{"formula": "B2SbAs", "sg": "Cm", "xc": "WC", "theoretical E_g^dir [eV]": 0.658}
{"formula": "Pd7Al", "sg": "I4/mmm", "xc": "PET-OMAD-S (machine-learned potential)", "volume [A^3/atom]": 14.4}
{"formula": "InGa2TeSe2", "sg": "P3m1", "case": "-2% equibiaxial strain in (0001)", "xc": "PET-OMAD-S+D3(BJ) (machine-learned potential)", "strain energy E_s [meV atom⁻¹]": 6.414, "mean in-plane stress (negative in compression) [GPa]": -2.038}
{"formula": "C18H10Cl2O2S2", "sg": "P-1", "case": "at 3 GPa", "xc": "r²SCAN50", "theoretical E_g^dir [eV]": 4.209, "experiment": "C18H10Cl2O2S2 (P-1) at ambient pressure: optical gap = 2.08 eV (295 K, optical spectroscopy)"}
{"formula": "BaCaRh4In2", "sg": "P2/m", "case": "+3.6% equibiaxial strain in (001)", "xc": "PET-OMat-S (machine-learned potential)", "strain energy E_s [meV atom⁻¹]": 18.10, "mean in-plane stress (negative in compression) [GPa]": 3.207}
{"formula": "Pb5Ge6C", "sg": "Pm", "case": "using the Sn5Ge6C cell parameters", "xc": "r2SCAN meta-GGA", "average nearest-neighbor distance [Å]": 2.514, "mean radius of the first coordination shell around the lead site [Å]": 2.977}
{"formula": "Pd2Bi", "sg": "Cmc21", "xc": "SOGGA", "density of states N(E) averaged over approximately E_F ± 0.4 eV [states/eV per atom]": 0.353}
{"formula": "Cs3MoO3Br3", "sg": "R3", "xc": "HSE06 hybrid DFT", "volume [A^3/atom]": 31.6}
{"formula": "VCrP", "sg": "P-31m", "xc": "SevenNet-l3i5 (machine-learned potential)", "remark": "doubtful: it relaxed to a cell whose proportions differ from the given one's by over 8%", "E_form [eV atom⁻¹]": -0.33}
{"formula": "Ga2AlN3", "sg": "Cm", "case": "Cm ordering, 50% unlike pairs", "xc": "GGA-PBEsol", "theoretical band gap [eV]": 2.60, "experiment": "Ga2AlN3 (alloy, P63mc): band gap = 4.09 eV (film, photoluminescence peak)"}
{"formula": "L12 Ni3Fe", "sg": "Pm-3m", "xc": "DFT-LDA", "density of states N(E) averaged over approximately E_F ± 0.2 eV [states/eV per atom]": 0.777, "average v_F [10⁵ m/s]": 3.073, "spin polarization near E_F [%]": -59.69, "largest single-site spin moment (m_max) [Bohr magnetons]": 2.757, "experiment": "ordered moment = 2.99 μB (Cu3Au type, for Fe, ordered state)"}
{"formula": "manganese aluminium boride MAB phase", "sg": "Cmmm", "case": "biaxially strained by +2.4% in the (001) plane, cell otherwise fixed", "xc": "HSE06 hybrid DFT", "remark": "doubtful: the cell isn't fully relaxed", "theoretical band gap [eV]": 0.00, "experiment": "unstrained Mn2AlB2 (Cmmm): band gap = 0 eV (metallic, no gap)"}